First-principles data

compound & symmetry & method & remark & result & measured \\
\hline
CoILa & P-3m1 & r2SCAN+rVV10 & the magnetic order is undecided & maximum on-site magnetic moment 1.74 μB; magnetization 0.15 T; absolute value of the spin polarization at E_F 33 %; energy advantage of parallel spin alignment over the best alternative arrangement 1 meV per magnetic atom & - \\
AsEuNi & P63/mmc & DFT (r2SCAN) & - & maximum on-site magnetic moment 6.70 μB; magnetization 1.28 T; absolute value of the spin polarization at E_F 79 %; energy advantage of parallel spin alignment over the best alternative arrangement 6 meV per magnetic atom & - \\
Cl3KNi & Pm-3m & r2SCAN+U & - & maximum on-site magnetic moment 1.64 μB; magnetization 0.00 T; energy advantage of parallel spin alignment over the best alternative arrangement -139 meV per magnetic atom & - \\
Yb3Fe5O12 & Ia-3d & r2SCAN+U & the magnetic order is undecided & maximum on-site magnetic moment 3.97 μB; magnetization 0.10 T; energy advantage of parallel spin alignment over the best alternative arrangement -124 meV per magnetic atom & saturation magnetisation = 0.1555 T (garnet, 295 K) \\
cubic F6K2Mn & - & DFT (PBE) & - & maximum on-site magnetic moment 2.38 μB; magnetization 0.00 T; energy advantage of parallel spin alignment over the best alternative arrangement -1 meV per magnetic atom & - \\
Br3NiRb & Pm-3m & DFT (r2SCAN) & - & maximum on-site magnetic moment 1.46 μB; magnetization 0.00 T; energy advantage of parallel spin alignment over the best alternative arrangement -238 meV per magnetic atom & - \\
F2Fe2O5S & Ima2 & DFT (PBE) & - & maximum on-site magnetic moment 3.40 μB; magnetization 0.00 T; energy advantage of parallel spin alignment over the best alternative arrangement -332.5 meV per magnetic atom & - \\
CuO & P6222 & DFT (r2SCAN) & - & maximum on-site magnetic moment 0.53 μB; magnetization 0.00 T; energy advantage of parallel spin alignment over the best alternative arrangement -87 meV per magnetic atom & CuO (C2/c): ordered moment = 0.64 μB (for Cu) \\
O4VYb2 & P42/ncm & hybrid DFT (HSE06) & - & maximum on-site magnetic moment 1.48 μB; magnetization 0.14 T & - \\
LaNbN3 & R-3c & DFT (r2SCAN) & - & maximum on-site magnetic moment 0.32 μB; magnetization 0.17 T; absolute value of the spin polarization at E_F 79 %; energy advantage of parallel spin alignment over the best alternative arrangement 10 meV per magnetic atom & - \\
Co3Cs2O6 & P1 & r2SCAN+U & - & maximum on-site magnetic moment 2.86 μB; magnetization 0.00 T; energy advantage of parallel spin alignment over the best alternative arrangement -306 meV per magnetic atom & - \\
andradite (Ca3Fe2O12Si3) & - & r2SCAN+U & - & maximum on-site magnetic moment 4.07 μB; magnetization 0.00 T; energy advantage of parallel spin alignment over the best alternative arrangement -6 meV per magnetic atom & - \\
BaEuSi4 & P-3m1 & DFT (r2SCAN) & - & maximum on-site magnetic moment 6.75 μB; magnetization 0.00 T; absolute value of the spin polarization at E_F 0.0 %; energy advantage of parallel spin alignment over the best alternative arrangement -2 meV per magnetic atom & - \\
Cs3NiO6 & P-1 & r2SCAN+U & - & maximum on-site magnetic moment 0.81 μB; magnetization 0.15 T; energy advantage of parallel spin alignment over the best alternative arrangement 2 meV per magnetic atom & - \\
CoFeIr & I4mm & DFT (PBE) & - & maximum on-site magnetic moment 2.48 μB; magnetization 0.00 T; absolute value of the spin polarization at E_F 0.0 %; energy advantage of parallel spin alignment over the best alternative arrangement -51 meV per magnetic atom & - \\
RaFeO3 & P63mc & r2SCAN+U & - & maximum on-site magnetic moment 3.82 μB; magnetization 0.00 T; energy advantage of parallel spin alignment over the best alternative arrangement -22 meV per magnetic atom & - \\